Simulation summary

Formula  Symmetry  Functional  Theoretical smallest valence-to-conduction band gap at the same k-point [eV]  experimental value
ordered Mg0.5Zn0.5O  R3m  DFT-LDA  1.576  Mg0.5Zn0.5O (alloy, P63mc): band gap = 4.5 eV (film)
Al2B5N8Sc  Cm  r²SCAN  3.219  -